Relaxed structures from a DFT study of interstitial W in LaAlO3 (R-3c)

They can include metastable forms and reference structures, such as a clean host or a free molecule. Learned potentials proposed many of the starting structures, and made any amorphous part.

A periodic cell (Al16La16O48W, charge +4), relaxed in r2SCAN with forces of up to 0.26 eV/Å left:
81
Lattice="-5.3688 3.0997 8.7405 -5.3688 -3.0997 -8.7405 0 -6.1993 8.7405" pbc="T T T"
La -5.322 -3.114 -5.415
O -5.263 -4.586 -3.299
O -4.106 -2.122 -3.299
O -6.764 -2.319 -3.153
Al -5.391 -3.103 -2.229
La -2.365 -1.347 -1.401
O -3.807 -3.694 -1.226
La -5.391 -6.227 -1.114
La -8.138 -1.557 -1.109
O -6.64 -4.03 -1.046
O -5.307 -1.73 -0.865
W -4.066 -2.609 0.374
O -2.236 -2.916 0.841
O -3.841 -0.744 0.887
O -5.162 -7.564 0.954
O -4.046 -4.704 0.97
O -8.247 -3.041 0.987
O -9.371 -0.688 1.092
O -6.866 -5.61 1.162
O -6.662 -0.771 1.221
O -1.252 -0.519 1.269
La -6.142 -3.474 1.595
Al -8.156 -1.467 2.219
Al -5.474 -6.33 2.272
Al -2.51 -1.427 2.251
O -4.047 -2.487 2.585
O -3.954 -6.848 3.147
La -2.678 -4.629 3.231
O -9.472 -2.362 3.214
O -6.681 -7.245 3.25
O -1.39 -2.325 3.333
O -8.176 -0.009 3.337
La -5.39 -0.002 3.28
La -8.295 -4.759 3.406
O -5.584 -4.789 3.444
O -6.845 -2.325 3.445
O -2.867 -0.099 3.407
Al -0.024 -3.082 4.383
Al -2.702 1.508 4.391
Al -5.458 -3.155 4.495
O -5.156 -1.505 5.239
O -2.54 -6.123 5.332
O -3.958 -3.825 5.296
O -7.97 -6.139 5.352
O -9.376 -3.869 5.436
La -8.061 -1.561 5.429
O -6.71 0.722 5.423
La -5.397 -6.208 5.461
O -1.307 -3.764 5.545
La -2.65 -1.554 5.514
O -4.06 0.925 5.529
O -6.681 -3.778 5.674
Al -2.683 -4.615 6.48
Al -5.321 -0.067 6.497
Al -8.068 -4.678 6.58
O -4.093 -5.501 7.45
O -9.418 -5.566 7.522
O -6.604 -1.052 7.471
O -3.985 -0.821 7.547
O -6.754 -5.557 7.657
O -1.332 -5.394 7.655
La -5.316 -3.168 7.654
O -2.8 -3.182 7.666
O -5.401 1.461 7.747
O -8.23 -3.214 7.764
Al -7.875 -1.678 8.624
Al -5.394 -6.18 8.714
Al -2.784 -1.639 8.662
Al -10.694 -6.143 8.763
La -8.025 -4.723 9.833
O -5.264 -4.671 9.753
La -2.692 -4.646 9.804
O -6.772 -2.399 9.846
O -4.112 -2.27 9.825
La -5.284 -0.012 9.826
Al -5.396 -3.141 10.898
O -6.673 -4.018 11.932
O -4.005 -3.871 11.984
O -5.455 -1.599 12.062
Al -8.058 -4.611 13.033
La -5.332 -3.077 14.153

A periodic cell (Al16La16O48W, charge +4, atomic moments summing to 1.9 μB), relaxed in r2SCAN with forces of up to 0.23 eV/Å left:
81
Lattice="-5.3688 3.0997 8.7405 -5.3688 -3.0997 -8.7405 0 -6.1993 8.7405" pbc="T T T"
La -5.326 -3.091 -5.402
O -5.279 -4.572 -3.309
O -4.081 -2.12 -3.265
O -6.74 -2.288 -3.14
Al -5.373 -3.104 -2.19
La -2.416 -1.341 -1.401
O -3.825 -3.754 -1.206
La -5.38 -6.222 -1.127
O -6.672 -4.033 -1.058
La -8.146 -1.551 -1.117
O -5.265 -1.766 -0.813
Al -5.331 -9.241 0.02
Al -5.374 -0.014 -0.013
W -4.05 -2.688 0.49
O -2.196 -2.894 0.798
O -5.165 -7.538 0.938
O -3.831 -0.731 0.931
O -4.018 -4.75 1.036
O -8.264 -3.044 0.992
O -6.87 -5.57 1.149
O -9.37 -0.676 1.091
O -6.675 -0.771 1.23
O -1.237 -0.489 1.282
La -6.177 -3.423 1.511
Al -8.172 -1.45 2.233
Al -2.497 -1.406 2.239
Al -5.464 -6.289 2.252
O -4.026 -2.52 2.621
O -6.687 -7.215 3.237
O -3.971 -6.847 3.169
La -2.654 -4.64 3.242
O -9.476 -2.357 3.213
O -1.388 -2.332 3.319
La -5.38 0.017 3.276
La -8.294 -4.762 3.407
O -5.61 -4.756 3.399
O -6.863 -2.345 3.411
O -2.845 -0.1 3.428
O -8.175 -0.006 3.355
Al -0.023 -3.074 4.382
Al -2.697 1.513 4.392
Al -5.457 -3.156 4.454
O -5.167 -1.5 5.206
O -7.981 -6.135 5.348
O -2.53 -6.121 5.331
O -3.967 -3.834 5.291
La -5.399 -6.204 5.445
O -9.377 -3.858 5.444
La -8.065 -1.563 5.432
O -6.709 0.741 5.429
O -1.31 -3.759 5.543
La -2.65 -1.544 5.506
O -4.05 0.924 5.539
O -6.678 -3.785 5.656
Al -2.683 -4.617 6.478
Al -5.33 -0.062 6.495
Al -8.064 -4.68 6.579
O -4.082 -5.526 7.446
O -6.605 -1.068 7.437
O -9.419 -5.57 7.516
O -4 -0.833 7.541
O -6.741 -5.586 7.643
O -1.337 -5.405 7.646
La -5.327 -3.179 7.647
O -2.806 -3.196 7.663
O -5.427 1.46 7.75
O -8.209 -3.234 7.776
Al -7.868 -1.675 8.608
Al -2.803 -1.656 8.649
O -5.28 -4.668 9.739
La -8.026 -4.722 9.826
La -2.693 -4.637 9.809
O -6.757 -2.383 9.839
O -4.106 -2.277 9.831
La -5.285 -0.018 9.831
Al -5.395 -3.143 10.891
O -6.686 -4.013 11.92
O -4.014 -3.887 11.984
O -5.449 -1.604 12.07
Al -8.056 -4.609 13.039
La -5.335 -3.086 14.16

A periodic cell (Al16La16O48W, charge +2, atomic moments summing to 1.9 μB), relaxed in r2SCAN with forces of up to 0.27 eV/Å left:
81
Lattice="-5.3688 3.0997 8.7405 -5.3688 -3.0997 -8.7405 0 -6.1993 8.7405" pbc="T T T"
La -5.356 -3.098 -5.472
O -5.299 -4.597 -3.361
O -4.075 -2.194 -3.273
O -6.783 -2.349 -3.22
Al -5.433 -3.135 -2.288
La -2.193 -1.246 -1.501
O -3.965 -3.903 -1.188
La -5.375 -6.199 -1.086
O -6.658 -4.011 -1.092
La -8.071 -1.554 -1.095
O -5.501 -1.57 -1.071
W -4.032 -2.329 0.002
O -5.294 -7.693 1.015
O -8.134 -3.048 1.026
O -4.101 -5.312 1.113
O -2.555 -3.083 1.068
O -6.775 -0.658 1.114
O -1.397 -0.641 1.089
O -6.85 -5.526 1.182
O -9.463 -0.768 1.172
O -4.09 -0.749 1.185
La -5.853 -3.404 1.493
Al -5.366 -6.274 2.207
Al -8.116 -1.506 2.206
Al -2.621 -1.517 2.285
O -3.965 -6.952 3.21
O -1.272 -2.303 3.217
O -6.64 -7.146 3.27
La -2.692 -4.643 3.263
O -3.979 -2.458 3.271
O -9.364 -2.446 3.271
O -6.733 -2.261 3.339
O -8.154 -0.04 3.334
La -5.382 -0.002 3.296
O -5.474 -4.752 3.422
La -8.166 -4.7 3.357
O -2.756 -0.056 3.357
Al -5.363 -3.098 4.447
Al -0.015 -3.084 4.374
Al -2.67 1.531 4.364
O -2.58 -6.099 5.313
O -7.994 -6.14 5.378
La -8.041 -1.551 5.442
O -5.269 -1.513 5.403
O -6.689 0.708 5.396
La -5.361 -6.209 5.472
O -9.458 -3.901 5.521
O -4.09 -3.899 5.528
O -6.768 -3.738 5.517
O -1.415 -3.705 5.467
La -2.697 -1.555 5.469
O -4.059 0.893 5.466
Al -2.688 -4.578 6.531
Al -5.307 -0.046 6.531
Al -8.041 -4.643 6.572
O -9.301 -5.546 7.645
O -3.953 -5.541 7.625
O -6.65 -5.397 7.579
O -1.204 -5.323 7.556
La -5.358 -3.093 7.638
O -6.649 -0.895 7.623
O -3.96 -0.785 7.566
O -8.124 -3.165 7.727
O -2.76 -3.159 7.722
O -5.287 1.495 7.712
Al -5.427 -6.089 8.733
Al -7.996 -1.663 8.745
Al -2.747 -1.59 8.709
Al -10.676 -6.162 8.769
La -8.067 -4.659 9.84
La -2.678 -4.651 9.824
O -5.299 -4.588 9.752
O -4.122 -2.206 9.834
La -5.354 0.002 9.833
O -6.773 -2.355 9.899
Al -5.382 -3.109 10.907
O -6.655 -4.014 11.961
O -3.966 -3.852 11.957
O -5.428 -1.612 12.101
Al -8.06 -4.654 13.031
La -5.257 -3.053 14.123

A periodic cell (Al16La16O48W), relaxed in r2SCAN with forces of up to 0.21 eV/Å left:
81
Lattice="-5.3688 3.0997 8.7405 -5.3688 -3.0997 -8.7405 0 -6.1993 8.7405" pbc="T T T"
La -5.367 -3.101 -5.467
O -5.32 -4.603 -3.362
O -4.093 -2.216 -3.313
O -6.791 -2.364 -3.231
Al -5.423 -3.131 -2.273
La -2.297 -1.322 -1.411
O -3.971 -3.979 -1.233
La -5.368 -6.179 -1.081
O -6.674 -4.001 -1.106
La -8.059 -1.563 -1.083
O -5.534 -1.515 -1.146
W -4.029 -2.327 -0.001
O -5.306 -7.705 1.026
O -8.137 -3.047 1.025
O -4.085 -5.363 1.106
O -2.521 -3.137 1.142
O -6.788 -0.657 1.096
O -1.379 -0.652 1.102
O -6.842 -5.534 1.168
O -9.465 -0.768 1.179
O -4.083 -0.675 1.229
La -5.756 -3.328 1.409
Al -5.367 -6.26 2.203
Al -8.104 -1.516 2.201
Al -2.632 -1.522 2.268
O -3.959 -6.961 3.203
O -1.263 -2.289 3.227
O -6.633 -7.129 3.282
La -8.109 -4.671 3.317
La -2.703 -4.642 3.261
O -9.352 -2.441 3.285
O -3.962 -2.436 3.31
O -6.723 -2.241 3.342
O -8.146 -0.031 3.315
La -5.379 -0.018 3.277
O -5.437 -4.744 3.413
O -2.734 -0.05 3.358
Al -5.367 -3.096 4.434
Al -0.011 -3.091 4.374
Al -2.675 1.538 4.363
O -2.617 -6.107 5.324
O -7.998 -6.146 5.385
O -5.277 -1.521 5.423
O -6.699 0.689 5.395
La -5.356 -6.206 5.476
O -9.47 -3.91 5.528
O -4.094 -3.89 5.534
O -6.779 -3.749 5.492
O -1.422 -3.723 5.455
La -2.689 -1.554 5.461
La -8.043 -1.536 5.459
O -4.071 0.887 5.453
Al -2.687 -4.591 6.535
Al -5.319 -0.036 6.537
Al -8.046 -4.645 6.566
O -3.969 -5.489 7.631
O -6.649 -5.376 7.583
O -1.212 -5.317 7.569
La -5.367 -3.101 7.642
O -6.634 -0.895 7.643
O -3.957 -0.785 7.558
O -9.298 -5.541 7.659
O -8.102 -3.167 7.719
O -2.748 -3.146 7.712
O -5.284 1.494 7.713
Al -5.415 -6.104 8.731
Al -8.009 -1.647 8.746
Al -2.736 -1.578 8.716
Al -10.686 -6.173 8.762
La -8.056 -4.655 9.836
La -2.687 -4.676 9.817
O -5.321 -4.585 9.758
O -4.124 -2.21 9.82
La -5.363 0.012 9.823
O -6.774 -2.375 9.896
Al -5.377 -3.107 10.912
O -6.645 -4.001 11.986
O -3.955 -3.842 11.951
O -5.426 -1.608 12.094
Al -8.057 -4.656 13.044
La -5.312 -3.08 14.165

A periodic cell (Al16La16O48W, atomic moments summing to 1.9 μB), relaxed in r2SCAN with forces of up to 0.14 eV/Å left:
81
Lattice="-5.3688 3.0997 8.7405 -5.3688 -3.0997 -8.7405 0 -6.1993 8.7405" pbc="T T T"
La -5.371 -3.106 -5.458
O -5.318 -4.599 -3.345
O -4.09 -2.208 -3.31
O -6.797 -2.393 -3.238
Al -5.406 -3.11 -2.234
La -2.261 -1.288 -1.443
O -3.949 -3.977 -1.23
O -5.582 -1.479 -1.171
La -5.362 -6.178 -1.083
O -6.659 -4.005 -1.079
La -8.045 -1.564 -1.089
W -4.025 -2.325 -0.003
O -5.318 -7.7 1.02
O -8.141 -3.051 1.034
O -4.11 -5.344 1.099
O -6.802 -0.659 1.092
O -1.395 -0.648 1.075
O -6.861 -5.53 1.196
O -2.471 -3.173 1.167
O -9.478 -0.776 1.185
O -4.104 -0.676 1.226
La -5.795 -3.364 1.44
Al -5.367 -6.268 2.207
Al -8.111 -1.513 2.204
Al -2.648 -1.543 2.23
O -3.951 -6.952 3.198
La -2.701 -4.637 3.248
O -1.257 -2.259 3.234
O -6.627 -7.136 3.29
La -8.133 -4.676 3.337
O -9.347 -2.442 3.297
O -3.964 -2.445 3.306
O -6.718 -2.242 3.332
O -2.737 -0.053 3.341
O -8.141 -0.033 3.321
La -5.377 -0.018 3.28
O -5.453 -4.749 3.418
Al -5.366 -3.098 4.436
Al -0.015 -3.081 4.375
Al -2.67 1.528 4.362
O -2.601 -6.103 5.32
O -7.988 -6.153 5.395
O -1.428 -3.714 5.447
O -5.283 -1.52 5.416
O -6.705 0.69 5.406
O -4.076 0.89 5.441
La -5.352 -6.216 5.491
O -9.478 -3.917 5.533
O -4.104 -3.9 5.541
O -6.791 -3.743 5.483
La -8.047 -1.535 5.457
La -2.685 -1.546 5.453
Al -2.687 -4.583 6.531
Al -5.313 -0.04 6.534
Al -8.043 -4.64 6.572
O -1.193 -5.321 7.541
O -3.944 -5.507 7.639
O -6.64 -5.341 7.59
La -5.368 -3.103 7.649
O -6.621 -0.894 7.646
O -3.945 -0.777 7.552
O -9.287 -5.544 7.667
O -8.105 -3.16 7.72
O -2.736 -3.151 7.718
O -5.282 1.499 7.703
Al -5.41 -6.129 8.724
Al -2.742 -1.582 8.715
Al -10.681 -6.169 8.764
Al -8.013 -1.624 8.753
La -2.692 -4.673 9.821
La -8.056 -4.648 9.832
O -5.318 -4.592 9.758
O -4.135 -2.209 9.811
La -5.376 0.01 9.827
O -6.783 -2.411 9.889
Al -5.38 -3.111 10.906
O -3.945 -3.836 11.945
O -6.633 -4.009 11.994
O -5.435 -1.6 12.083
Al -8.057 -4.655 13.042
La -5.291 -3.074 14.141

A periodic cell (Al16La16O48W, charge -2), relaxed in r2SCAN with forces of up to 0.51 eV/Å left:
81
Lattice="-5.3688 3.0997 8.7405 -5.3688 -3.0997 -8.7405 0 -6.1993 8.7405" pbc="T T T"
La -5.389 -3.115 -5.447
O -5.345 -4.595 -3.362
O -4.085 -2.227 -3.32
O -6.784 -2.389 -3.248
Al -5.369 -3.1 -2.185
La -2.343 -1.342 -1.386
O -3.963 -4.1 -1.296
O -5.621 -1.439 -1.221
La -5.359 -6.164 -1.075
O -6.682 -3.993 -1.098
La -8.035 -1.562 -1.09
W -4.03 -2.328 0.002
O -5.32 -7.711 1.031
O -8.132 -3.051 1.034
O -4.086 -5.39 1.106
O -6.797 -0.666 1.099
O -1.371 -0.66 1.097
O -6.843 -5.536 1.17
O -2.434 -3.215 1.22
O -9.467 -0.777 1.172
O -4.091 -0.552 1.293
La -5.713 -3.31 1.383
Al -5.366 -6.261 2.202
Al -2.685 -1.553 2.183
Al -8.105 -1.512 2.2
O -3.963 -6.962 3.208
La -2.704 -4.636 3.244
O -1.271 -2.264 3.247
O -6.636 -7.116 3.288
La -8.09 -4.66 3.305
O -9.355 -2.437 3.286
O -3.97 -2.424 3.317
O -6.723 -2.241 3.341
O -8.141 -0.03 3.312
La -5.37 -0.018 3.272
O -5.433 -4.742 3.409
O -2.709 -0.056 3.359
Al -5.362 -3.095 4.432
Al -0.015 -3.084 4.375
Al -2.671 1.532 4.364
O -2.619 -6.109 5.326
O -7.994 -6.152 5.395
O -5.282 -1.524 5.425
La -2.664 -1.539 5.445
O -6.699 0.688 5.396
O -4.069 0.882 5.45
La -5.348 -6.216 5.494
O -9.468 -3.906 5.53
O -4.09 -3.888 5.528
O -6.776 -3.761 5.483
O -1.417 -3.735 5.452
La -8.054 -1.535 5.466
Al -2.689 -4.59 6.536
Al -5.318 -0.041 6.537
Al -8.043 -4.643 6.571
O -3.971 -5.462 7.63
O -6.653 -5.344 7.606
O -1.212 -5.315 7.569
O -6.626 -0.887 7.639
O -3.954 -0.775 7.564
O -9.304 -5.536 7.659
O -8.074 -3.175 7.729
La -5.383 -3.113 7.658
O -2.736 -3.141 7.707
O -5.289 1.499 7.702
Al -5.377 -6.176 8.733
Al -8.046 -1.577 8.745
Al -2.733 -1.578 8.715
Al -10.69 -6.174 8.763
O -5.349 -4.577 9.748
La -2.696 -4.687 9.812
La -8.041 -4.638 9.819
O -4.12 -2.213 9.82
La -5.388 0.01 9.826
O -6.771 -2.41 9.872
Al -5.38 -3.109 10.906
O -3.954 -3.846 11.947
O -6.646 -3.994 11.994
O -5.428 -1.6 12.083
Al -8.061 -4.658 13.045
La -5.333 -3.091 14.173

A periodic cell (Al16La16O48W, charge +6), relaxed in r2SCAN with forces of up to 0.22 eV/Å left:
81
Lattice="-5.3688 3.0997 8.7405 -5.3688 -3.0997 -8.7405 0 -6.1993 8.7405" pbc="T T T"
La -5.398 -3.06 -5.447
Al -5.343 -6.18 -4.3
O -4.198 -2.177 -3.358
O -6.905 -2.42 -3.26
O -5.284 -4.621 -3.211
Al -5.512 -3.044 -2.291
La -3.33 -0.958 -1.428
La -5.445 -6.269 -1.108
O -3.305 -3.594 -1.098
La -8.025 -1.522 -1.096
O -5.521 -1.508 -1.14
O -6.425 -3.937 -0.963
Al -8.009 -4.655 -0.044
Al -0.039 -0.006 -0.009
O -1.512 -1.108 0.664
O -4.287 -5.38 0.931
O -4.138 -0.856 1.04
O -5.585 -7.836 1.086
O -2.512 -3.224 1.092
O -8.043 -3.084 1.072
La -5.46 -3.109 1.136
O -6.865 -0.728 1.061
O -6.874 -5.464 1.208
O -9.548 -0.793 1.267
Al -5.436 -6.211 2.145
Al -8.03 -1.527 2.246
Al -2.708 -1.545 2.155
O -3.974 -6.961 3.073
O -2.618 0.034 3.1
O -6.617 -2.288 3.202
O -1.209 -2.213 3.2
La -5.353 -0.009 3.19
La -8.02 -4.693 3.307
O -5.35 -4.655 3.276
La -2.718 -4.648 3.324
O -3.929 -2.36 3.27
O -6.646 -6.983 3.368
O -9.26 -2.405 3.406
O -8.002 -0.02 3.418
Al -2.821 -7.689 4.262
Al -5.364 -3.071 4.338
O -4.187 0.869 5.241
La -5.59 -6.07 5.316
O -2.817 -6.104 5.352
O -6.79 -3.847 5.403
O -1.407 -3.793 5.363
La -8.071 -1.62 5.416
La -2.622 -1.59 5.353
O -8.099 -6.201 5.454
O -4.082 -3.811 5.493
O -5.438 -1.527 5.451
O -9.493 -3.92 5.575
O -6.878 0.586 6.191
Al -5.055 -0.083 6.413
Al -2.659 -4.496 6.479
Al -8.109 -4.66 6.576
O -3.707 -0.719 7.407
O -1.339 -5.488 7.484
O -6.726 -5.385 7.613
La -5.347 -3.235 7.592
O -8.056 -3.09 7.649
O -2.584 -3.083 7.629
O -9.391 -5.53 7.726
O -4.11 -5.219 7.704
O -5.27 1.31 7.78
O -6.139 -1.105 8.162
W -6.989 0.438 8.168
Al -5.544 -6.153 8.82
Al -8.139 -1.848 8.921
O -4.161 -2.31 9.7
La -8.122 -4.751 9.833
La -2.761 -4.541 9.847
O -5.47 -4.686 9.899
O -6.968 -2.543 10.095
La -5.02 -0.103 10.22
Al -5.421 -3.155 10.961
O -3.932 -3.807 11.89
O -5.358 -1.578 12.068
O -6.589 -4.022 12.29
Al -2.726 -4.647 13.047
La -5.343 -3.045 14.16

A periodic cell (Al16La16O48W, charge -1, atomic moments summing to 0.9 μB), relaxed in r2SCAN with forces of up to 0.22 eV/Å left:
81
Lattice="-5.3688 3.0997 8.7405 -5.3688 -3.0997 -8.7405 0 -6.1993 8.7405" pbc="T T T"
La -5.379 -3.107 -5.456
O -5.337 -4.597 -3.365
O -4.089 -2.221 -3.318
O -6.789 -2.376 -3.239
Al -5.399 -3.117 -2.233
La -2.312 -1.334 -1.402
O -3.972 -4.042 -1.269
O -5.576 -1.479 -1.188
La -5.361 -6.171 -1.079
O -6.679 -3.999 -1.102
La -8.043 -1.564 -1.084
W -4.029 -2.328 0.001
O -5.31 -7.708 1.028
O -8.143 -3.048 1.028
O -4.087 -5.375 1.106
O -6.793 -0.661 1.097
O -1.376 -0.654 1.099
O -6.842 -5.534 1.169
O -2.477 -3.173 1.185
O -9.467 -0.77 1.179
O -4.082 -0.611 1.265
La -5.741 -3.316 1.398
Al -5.366 -6.261 2.202
Al -8.104 -1.515 2.201
Al -2.655 -1.535 2.231
O -3.96 -6.962 3.203
La -2.7 -4.636 3.249
O -1.265 -2.276 3.236
O -6.633 -7.124 3.285
La -8.096 -4.664 3.305
O -9.352 -2.438 3.288
O -3.966 -2.432 3.315
O -6.724 -2.241 3.344
O -8.145 -0.03 3.313
La -5.374 -0.023 3.271
O -5.432 -4.745 3.414
O -2.718 -0.055 3.362
Al -5.365 -3.095 4.434
Al -0.014 -3.087 4.374
Al -2.672 1.534 4.363
O -2.623 -6.106 5.322
O -8.001 -6.146 5.386
O -5.279 -1.523 5.425
O -6.698 0.688 5.393
O -4.071 0.886 5.45
La -5.357 -6.214 5.489
O -9.47 -3.905 5.532
O -4.095 -3.89 5.534
O -6.78 -3.753 5.488
O -1.422 -3.727 5.452
La -8.048 -1.531 5.465
La -2.677 -1.545 5.451
Al -2.688 -4.591 6.535
Al -5.319 -0.037 6.537
Al -8.044 -4.644 6.569
O -3.967 -5.478 7.631
O -6.649 -5.362 7.591
O -1.212 -5.317 7.568
O -6.629 -0.892 7.642
O -3.956 -0.782 7.559
O -9.298 -5.54 7.661
O -8.086 -3.171 7.728
La -5.378 -3.11 7.652
O -2.743 -3.143 7.71
O -5.279 1.495 7.709
Al -5.396 -6.142 8.733
Al -8.028 -1.61 8.745
Al -2.736 -1.577 8.717
Al -10.688 -6.174 8.762
La -2.695 -4.681 9.816
La -8.043 -4.645 9.825
O -5.337 -4.581 9.75
O -4.124 -2.212 9.818
La -5.378 0.013 9.823
O -6.774 -2.389 9.886
Al -5.379 -3.109 10.908
O -3.954 -3.847 11.946
O -6.644 -3.999 11.99
O -5.423 -1.606 12.092
Al -8.058 -4.656 13.045
La -5.327 -3.088 14.173

A periodic cell (Al16La16O48W, charge +1, atomic moments summing to 0.9 μB), relaxed in r2SCAN with forces of up to 0.21 eV/Å left:
81
Lattice="-5.3688 3.0997 8.7405 -5.3688 -3.0997 -8.7405 0 -6.1993 8.7405" pbc="T T T"
La -5.367 -3.103 -5.467
Al -8.039 -1.566 -4.373
O -5.325 -4.59 -3.386
O -4.079 -2.201 -3.282
O -6.776 -2.329 -3.203
Al -5.417 -3.145 -2.276
La -2.251 -1.286 -1.454
O -3.973 -3.988 -1.227
La -5.374 -6.188 -1.079
O -6.672 -4.013 -1.108
La -8.071 -1.559 -1.084
O -5.499 -1.56 -1.072
W -4.025 -2.326 -0.003
O -5.293 -7.696 1.018
O -8.123 -3.041 1.018
O -4.089 -5.333 1.119
O -2.553 -3.093 1.07
O -6.778 -0.65 1.116
O -1.382 -0.639 1.105
O -6.846 -5.531 1.176
O -9.46 -0.762 1.176
O -4.081 -0.665 1.223
La -5.805 -3.366 1.451
Al -5.368 -6.269 2.206
Al -8.109 -1.511 2.205
Al -2.637 -1.506 2.273
O -3.967 -6.961 3.211
O -1.278 -2.324 3.2
O -6.639 -7.141 3.274
La -8.142 -4.682 3.331
La -2.7 -4.644 3.267
O -3.975 -2.452 3.278
O -9.365 -2.449 3.267
O -6.736 -2.258 3.344
O -8.157 -0.04 3.333
La -5.382 -0.018 3.284
O -5.463 -4.746 3.414
O -2.729 -0.062 3.383
Al -5.367 -3.096 4.439
Al -0.015 -3.087 4.37
O -2.592 -6.105 5.323
O -8.004 -6.131 5.364
O -5.266 -1.513 5.405
O -6.687 0.707 5.394
La -5.356 -6.207 5.469
O -9.46 -3.887 5.534
O -4.088 -3.891 5.526
O -6.768 -3.743 5.513
O -1.416 -3.71 5.463
La -8.039 -1.536 5.451
La -2.69 -1.55 5.464
O -4.058 0.896 5.471
Al -2.687 -4.582 6.531
Al -5.314 -0.041 6.533
Al -8.04 -4.647 6.571
O -9.302 -5.554 7.641
O -3.964 -5.52 7.618
O -6.648 -5.421 7.568
O -1.208 -5.321 7.562
La -5.368 -3.099 7.638
O -6.644 -0.903 7.622
O -3.964 -0.791 7.563
O -8.097 -3.191 7.745
O -2.762 -3.155 7.72
O -5.3 1.488 7.72
Al -5.413 -6.092 8.744
Al -8.009 -1.661 8.732
Al -2.742 -1.585 8.713
Al -10.68 -6.167 8.765
O -5.326 -4.562 9.733
La -8.054 -4.656 9.841
La -2.685 -4.664 9.815
O -4.12 -2.198 9.837
La -5.348 0.007 9.823
O -6.775 -2.331 9.91
Al -5.383 -3.105 10.907
O -3.964 -3.865 11.946
O -6.655 -4.01 11.965
O -5.42 -1.622 12.113
Al -8.057 -4.655 13.039
La -5.283 -3.068 14.147

A periodic cell (Al16La16O48W, charge +1, atomic moments summing to 2.8 μB), relaxed in r2SCAN with forces of up to 0.21 eV/Å left:
81
Lattice="-5.3688 3.0997 8.7405 -5.3688 -3.0997 -8.7405 0 -6.1993 8.7405" pbc="T T T"
La -5.373 -3.105 -5.459
O -5.314 -4.588 -3.365
O -4.074 -2.188 -3.28
O -6.784 -2.365 -3.225
Al -5.41 -3.122 -2.251
La -2.205 -1.266 -1.484
O -3.961 -3.967 -1.229
La -5.363 -6.176 -1.08
O -6.66 -4.01 -1.082
La -8.061 -1.564 -1.086
O -5.546 -1.529 -1.119
W -4.028 -2.327 0
O -5.299 -7.693 1.014
O -8.135 -3.049 1.03
O -4.111 -5.317 1.117
O -2.508 -3.124 1.117
O -6.79 -0.66 1.11
O -1.395 -0.642 1.079
O -6.859 -5.531 1.188
O -9.472 -0.768 1.181
O -4.093 -0.686 1.226
La -5.848 -3.387 1.48
Al -5.369 -6.275 2.209
Al -8.118 -1.506 2.207
Al -2.644 -1.53 2.248
O -3.96 -6.951 3.207
O -1.271 -2.287 3.222
O -6.636 -7.146 3.277
La -8.153 -4.688 3.344
La -2.7 -4.642 3.257
O -3.98 -2.465 3.277
O -9.361 -2.448 3.279
O -6.734 -2.257 3.341
O -8.157 -0.041 3.336
La -5.377 -0.016 3.278
O -5.475 -4.75 3.421
O -2.741 -0.064 3.362
Al -5.366 -3.098 4.448
Al -0.018 -3.078 4.374
Al -2.668 1.525 4.363
O -2.579 -6.102 5.316
O -7.993 -6.141 5.379
O -5.267 -1.512 5.402
O -6.688 0.704 5.396
La -5.356 -6.211 5.482
O -9.465 -3.904 5.527
O -4.095 -3.901 5.531
O -6.779 -3.735 5.509
O -1.419 -3.705 5.46
La -8.045 -1.536 5.458
La -2.684 -1.547 5.456
O -4.062 0.895 5.458
Al -2.686 -4.576 6.528
Al -5.304 -0.047 6.53
Al -8.038 -4.64 6.578
O -1.194 -5.32 7.548
O -3.943 -5.536 7.62
O -6.641 -5.379 7.583
La -5.372 -3.101 7.645
O -6.633 -0.893 7.628
O -3.952 -0.784 7.557
O -9.291 -5.55 7.652
O -8.111 -3.17 7.739
O -2.754 -3.159 7.724
O -5.287 1.496 7.707
Al -5.408 -6.125 8.734
Al -8.015 -1.627 8.744
Al -2.75 -1.589 8.71
Al -10.674 -6.163 8.768
O -5.311 -4.582 9.739
La -8.048 -4.652 9.833
La -2.692 -4.675 9.818
O -4.132 -2.202 9.827
La -5.36 0.012 9.824
O -6.781 -2.371 9.895
Al -5.385 -3.112 10.9
O -6.645 -4.016 11.969
O -3.959 -3.848 11.951
O -5.431 -1.611 12.099
Al -8.057 -4.654 13.03
La -5.271 -3.065 14.135
